DFT results

When NbTa3 (P2/m, No. 10) is calculated with DFT (PBEsol), the calculated density is 14.96 g cm⁻³, the ⟨dNN⟩ is 2.827 angstrom, the lattice parameter a is 2.837 angstrom, the b-axis length is 4.635 angstrom, the cell length c is 5.450 angstrom and the lattice angle β of the conventional cell is 100.1 deg.
We ran DFT (PBEsol) on Zr4CN3 (Pm-3m) and found that its calculated density is 7.222 g cm⁻³, its ⟨dNN⟩ is 2.292 angstrom, its lattice parameter a is 4.584 angstrom and its average distance from the Zr site to its 6 nearest neighbors is 2.292 angstrom.
When Sb2RuFeO6 (R3) is calculated with DFT (PBEsol), the calculated density is 6.765 g cm⁻³, the ⟨dNN⟩ is 2.018 angstrom, the lattice parameter a is 5.568 angstrom, the cell length c is 13.61 angstrom and the average distance from the Sb site to its 6 nearest neighbors is 2.313 angstrom.
When Cs4Ti2S5 (Cm, No. 8) is calculated with DFT (PBEsol), the calculated density is 3.018 g cm⁻³, the ⟨dNN⟩ is 2.681 angstrom, the lattice parameter a is 12.06 angstrom, the b-axis length is 8.151 angstrom, the cell length c is 9.294 angstrom and the lattice angle β of the conventional cell is 108.5 deg.
We ran DFT (LDA) on CSi3 (P3m1) and found that its calculated density is 2.799 g cm⁻³, its ⟨dNN⟩ is 2.010 angstrom, its lattice parameter a is 3.353 angstrom, its cell length c is 5.866 angstrom and its average distance from the C site to its 4 nearest neighbors is 1.982 angstrom.
We ran DFT (PBEsol) on Ba2LaCu3O6 (P4/mmm, No. 123) and found that its calculated density is 6.419 g cm⁻³, its ⟨dNN⟩ is 2.099 angstrom, its lattice parameter a is 3.895 angstrom, its cell length c is 11.94 angstrom and its mean first-shell distance ⟨R⟩ for the Cu site is 1.920 angstrom.
We ran DFT (PBEsol) on TiNb (Cmmm) and found that its calculated density is 6.927 g cm⁻³, its ⟨dNN⟩ is 2.798 angstrom, its lattice parameter a is 3.218 angstrom, its b-axis length is 4.581 angstrom, its cell length c is 4.579 angstrom and its shortest Nb nearest-neighbor distance is 2.798 angstrom.
We ran DFT (PBEsol) on half-Heusler YNiBi (-3% biaxial strain parallel to (001)) and found that its calculated density is 9.500 g cm⁻³, its ⟨dNN⟩ is 2.727 angstrom, its shortest Y nearest-neighbour distance is 2.727 angstrom, its distance from Y to its farthest first-shell neighbor is 2.727 angstrom and its strain perpendicular to the (001) plane is 1.560 %.
When Sn (Pm-3m) is calculated with DFT (PBEsol) (remark: doubtful), the calculated density is 7.059 g cm⁻³, the ⟨dNN⟩ is 3.034 angstrom and the average distance from the Sn site to its 6 nearest neighbors is 3.034 angstrom. In the lab, Sn (white tin (β, body-centred tetragonal), I41/amd) shows a density of 7.3 g/cm³.
When SiGe5N8 (R-3m, No. 166) is calculated with DFT (r2SCAN), the calculated density is 6.194 g cm⁻³, the ⟨dNN⟩ is 1.905 angstrom, the lattice parameter a is 5.760 angstrom, the cell length c is 14.09 angstrom and the average distance from the Si site to its 6 nearest neighbors is 1.918 angstrom.
We ran PBE+D3(BJ) on NbMoS2Se2 (P3m1) and found that its calculated density is 5.952 g cm⁻³, its ⟨dNN⟩ is 2.475 angstrom, its lattice parameter a is 3.287 angstrom, its cell length c is 12.25 angstrom and its average distance from the Nb site to its 6 nearest neighbors is 2.515 angstrom.
We ran DFT (PBEsol) on B2 InRh and found that its calculated density is 11.14 g cm⁻³, its ⟨dNN⟩ is 2.763 angstrom, its lattice parameter a is 3.190 angstrom and its average distance from the In site to its 8 nearest neighbors is 2.763 angstrom. Measurements on it find a = 3.2 Å (CsCl type (B2)).
We ran DFT (PBEsol) on BaMg2F6 (P-3m1, No. 164) and found that its calculated density is 4.176 g cm⁻³, its ⟨dNN⟩ is 2.123 angstrom, its lattice parameter a is 3.925 angstrom, its cell length c is 17.88 angstrom and its average distance from the Mg site to its 8 nearest neighbors is 2.241 angstrom.
We ran DFT (r2SCAN) on A15 Ti3Ir and found that its calculated density is 8.926 g cm⁻³, its ⟨dNN⟩ is 2.573 angstrom, its lattice parameter a is 4.999 angstrom and its average distance from the Ir site to its 12 nearest neighbors is 2.795 angstrom. In experiments on it, a = 5.009 Å (A15).
When Sc3B5N8 (Imm2, No. 44) is calculated with PBE+D3(BJ), the calculated density is 3.285 g cm⁻³, the ⟨dNN⟩ is 1.607 angstrom, the lattice parameter a is 2.803 angstrom, the b-axis length is 22.67 angstrom, the cell length c is 4.788 angstrom and the average distance from the Sc site to its 3 nearest neighbors is 1.972 angstrom.
When Ni (nickel) is calculated with DFT (PBEsol), the calculated density is 9.395 g cm⁻³, the ⟨dNN⟩ is 2.448 angstrom, the lattice parameter a is 3.462 angstrom and the average distance from the Ni site to its 12 nearest neighbors is 2.448 angstrom. In experiments on it, the density is 8.9 g/cm³ (fcc, 298 K) and a = 3.52 Å (fcc, 298 K).
We ran PBE+D3(BJ) on SbBiSe2Te (R3m) and found that its calculated density is 7.105 g cm⁻³, its ⟨dNN⟩ is 2.939 angstrom, its lattice parameter a is 4.161 angstrom, its cell length c is 28.82 angstrom and its average distance from the Bi site to its 6 nearest neighbors is 3.056 angstrom. When it is measured, a = 4.16, c = 29.41 Å (powder XRD of crushed crystals).
We ran DFT (PBE) on SnSiO4 (F-43m, No. 216) and found that its calculated density is 2.550 g cm⁻³, its ⟨dNN⟩ is 1.678 angstrom, its lattice parameter a is 8.188 angstrom and its average distance from the Sn site to its 4 nearest neighbors is 1.915 angstrom.
We ran DFT (PBEsol) on Co3PtSi8 (Pmmm, No. 47) and found that its calculated density is 6.228 g cm⁻³, its ⟨dNN⟩ is 2.313 angstrom, its lattice parameter a is 3.798 angstrom, its b-axis length is 5.530 angstrom, its cell length c is 7.574 angstrom and its average distance from the Pt site to its 8 nearest neighbors is 2.461 angstrom.
We ran DFT (PBEsol) on SrRu2HfO6 (Fm-3m, No. 225) and found that its calculated density is 8.105 g cm⁻³, its ⟨dNN⟩ is 2.093 angstrom, its lattice parameter a is 7.733 angstrom and its average distance from the Hf site to its 12 nearest neighbors is 2.734 angstrom.
We ran DFT (PBEsol) on BaInBi (P63/mmc, No. 194) and found that its calculated density is 7.043 g cm⁻³, its ⟨dNN⟩ is 3.275 angstrom, its lattice parameter a is 5.224 angstrom, its cell length c is 9.201 angstrom and its average distance from the In site to its 3 nearest neighbors is 3.016 angstrom.
When WMoO6 (P4/nmm, No. 129) (P4/nmm atomic arrangement with 33% mixed pairs) is calculated with DFT (PBEsol), the calculated density is 5.596 g cm⁻³, the ⟨dNN⟩ is 1.811 angstrom, the lattice parameter a is 5.287 angstrom and the cell length c is 7.978 angstrom.
We ran DFT (PBE) on Mg2Zn5S6Se (R3m, No. 160) and found that its calculated density is 3.576 g cm⁻³, its ⟨dNN⟩ is 2.385 angstrom, its lattice parameter a is 3.922 angstrom, its cell length c is 67.65 angstrom and its average distance from the Mg site to its 4 nearest neighbors is 2.464 angstrom.
When RuPtAgAl (P4/nmm, No. 129) is calculated with DFT (PBEsol), the calculated density is 12.24 g cm⁻³ and the ⟨dNN⟩ is 2.660 angstrom.
We ran DFT (PBE) on Pt2Ge (P63/mmc) and found that its calculated density is 16.03 g cm⁻³, its ⟨dNN⟩ is 2.595 angstrom, its lattice parameter a is 4.238 angstrom, its cell length c is 6.165 angstrom and its mean first-shell distance ⟨R⟩ for the Pt site is 2.836 angstrom.
When NbWO5 (Amm2, No. 38) is calculated with DFT (PBEsol), the calculated density is 6.287 g cm⁻³, the ⟨dNN⟩ is 1.914 angstrom, the lattice parameter a is 3.825 angstrom, the b-axis length is 3.806 angstrom, the cell length c is 12.95 angstrom and the average distance from the Nb site to its 5 nearest neighbors is 1.943 angstrom.
When Nb2Se5 (Pmmn, No. 59) is calculated with DFT (PBEsol), the calculated density is 4.728 g cm⁻³, the ⟨dNN⟩ is 2.392 angstrom, the lattice parameter a is 4.839 angstrom, the b-axis length is 15.86 angstrom, the cell length c is 5.313 angstrom and the mean first-shell distance ⟨R⟩ for the Se site is 2.517 angstrom.
We ran DFT (PBEsol) on Sn2CSiO8 (Cmmm, No. 65) and found that its calculated density is 5.116 g cm⁻³, its ⟨dNN⟩ is 1.663 angstrom, its lattice parameter a is 6.282 angstrom, its b-axis length is 7.225 angstrom, its cell length c is 5.799 angstrom and its average distance from the C site to its 6 nearest neighbors is 2.024 angstrom.
When In2B2N3Sb (Amm2, No. 38) is calculated with DFT (PBE) (remark: doubtful), the calculated density is 3.877 g cm⁻³, the b-axis length is 10.25 angstrom and the cell length c is 12.03 angstrom.
When Y2CdS4 thiospinel (-0.5% biaxial strain parallel to (001)) is calculated with DFT (r2SCAN), the calculated density is 3.920 g cm⁻³, the ⟨dNN⟩ is 2.613 angstrom, the shortest Cd nearest-neighbour distance is 2.565 angstrom, the distance from Cd to its farthest first-shell neighbor is 2.565 angstrom and the strain perpendicular to the (001) plane is 0.614 %. When unstrained Y2CdS4 (spinel, Fd-3m) is measured, the density is 3.94 g/cm³ (X-ray density).
When L12 NiPt3 is calculated with DFT (PBE) (remark: not the ground state), the calculated density is 18.36 g cm⁻³, the ⟨dNN⟩ is 2.741 angstrom, the lattice parameter a is 3.876 angstrom and the average distance from the Ni site to its 12 nearest neighbors is 2.741 angstrom.
When MgZn2O3 (C2, No. 5) (C2 atomic arrangement with 50% mixed pairs) is calculated with DFT (PBE), the calculated density is 4.565 g cm⁻³, the ⟨dNN⟩ is 1.992 angstrom, the lattice parameter a is 10.35 angstrom, the b-axis length is 4.619 angstrom, the cell length c is 6.524 angstrom and the lattice angle β of the conventional cell is 108.7 deg.